NaKBr2 in P4/mmm, no. 123 | GGA-PBEsol | volume: 31.1 Å³ per atom
ZrGeO4 in I41/a | GGA-PBE | volume: 10.8 Å³ per atom [measured: volume 10.41 Å³/atom (diffraction)]
NiAs-type IrSn in P63/mmc | r²SCAN | volume: 19.4 Å³ per atom [measured: volume 19.05 Å³/atom (diffraction)]
rutile GeO2 in P4_2/mnm, no. 136 | optB86b-vdW | volume: 9.5 Å³ per atom [measured: volume 9.21 Å³/atom (diffraction)]